Computed values

diamond-cubic Ge (Fd-3m), (111) surface, 19.5 Å film, hydrogen-capped | DFT (r2SCAN) | theoretical Eg^dir 0.655 eV
PtPdSe2S2 (P21/c, #14) | HSE06@PBE | theoretical Eg^dir 1.566 eV
(11-20)-oriented 3R-LaCuO2 surface, 3.9 Å thick film | DFT (PBE) | theoretical Eg^dir 2.411 eV
(1 1 0)-oriented zinc-blende cadmium monosulfide surface (F-43m, #216), 18.7 Å thick film | hybrid DFT (HSE06) | theoretical Eg^dir 2.340 eV [experiment: bulk CdS (zincblende, F-43m): band gap 2.31 eV (direct)]
rock-salt SrS (Fm-3m), (001) surface, 14.8 Å film | DFT-LDA | theoretical Eg^dir 2.206 eV [experiment: bulk SrS (NaCl type, Fm-3m): smallest direct gap 4.83 eV (single crystal, 2 K, direct gap at X point)]
ordered WS0.25Se1.75 (Cm, #8) | r2SCAN+D3(BJ) | theoretical Eg^dir 1.559 eV
(11-20)-oriented MgZn4SSe4 surface (R3m, #160), 8.0 Å thick film | hybrid DFT (HSE06) | theoretical Eg^dir 3.218 eV
lithium metagermanate (Li2GeO3) (Cmc21, #36), (1 0 0) surface plane, 4.8 Å thick film | DFT (PBEsol) | theoretical Eg^dir 3.704 eV [experiment: bulk Li2GeO3 (Cmc21): optical gap 6.0 eV]
(11-20)-oriented Al5PAs3Sb surface (R3m, #160), 8.1 Å thick film | hybrid DFT (HSE06) | theoretical Eg^dir 1.942 eV
ferroelectric LiTaO3 (R3c), (11-20) surface, 10.3 Å film | PBE0@PBE | theoretical Eg^dir 6.005 eV [experiment: bulk LiTaO3 (R3c): smallest direct gap 4.9 eV (298 K)]
tin(IV) oxide (SnO2) (P3121, #152) | DFT (PBE) | theoretical Eg^dir 1.880 eV [experiment: SnO2 (rutile, P42/mnm): band gap 3.7 eV (0 K)]
(1 0 0)-oriented ordered Ga0.4Al0.6As surface (Imm2, #44), 6.1 Å thick film | PBE0@PBE | theoretical Eg^dir 1.831 eV
(1 1 0)-oriented chalcopyrite silver gallium disulfide surface, 4.0 Å thick film | HSE06@PBE | theoretical Eg^dir 3.754 eV [experiment: bulk AgGaS2 (chalcopyrite, I-42d): band gap 2.73 eV (300 K)]
(1 0 0)-oriented Sr2HfSnO6 surface (I4/m, #87), 5.6 Å thick film | DFT-LDA | theoretical Eg^dir 3.131 eV
(11-20)-oriented VGe2Sb surface (R3m, #160), 3.6 Å thick film | DFT (PBE) | theoretical Eg^dir 0.420 eV
yellow thallium monoiodide, 2D sheet, 1L nanosheet | HSE06@PBE | theoretical Eg^dir 3.380 eV [experiment: bulk TlI (Cmcm): band gap 2.79 eV]
(1 0 0)-oriented K2NiF4-type Ba2ZrS4 surface, 4.9 Å thick film | HSE06@PBE | theoretical Eg^dir 2.933 eV
SnSb2Te4 (R-3m, #166), 2D sheet, 2L | hybrid DFT (HSE06) | theoretical Eg^dir 0.545 eV
aluminum(III) oxide (Al2O3), (100)-oriented film, ≈12 Å thick, Al → Ga substitution at the outermost Al sites | GLLB-SC | theoretical Eg^dir 6.905 eV
ordered Sn0.5Ge0.5O2 (P21/c, #14) | HSE06@PBE | theoretical Eg^dir 2.462 eV
Ga2NAs (R3m), (11-20) surface, 7.3 Å film | DFT (r2SCAN) | theoretical Eg^dir 0.751 eV
ordered W0.5Mo0.5Se2 (Pmma, #51) | HSE06@PBE | theoretical Eg^dir 1.511 eV [experiment: W0.5Mo0.5Se2 (alloy, P63/mmc): smallest direct gap 1.56 eV (optical absorption at room temperature)]
Ga2PAs (P3m1), (11-20) surface, 3.9 Å film | HSE06@PBE | theoretical Eg^dir 2.583 eV [experiment: GaP0.5As0.5 (alloy, F-43m): smallest direct gap 2.04 eV (polycrystal, 1e+17 carriers per cm³, 300 K, electroreflectance)]
HfTiO4, (100) film, about 8 Å thick, with S for the outermost O | hybrid DFT (HSE06) | theoretical Eg^dir 4.311 eV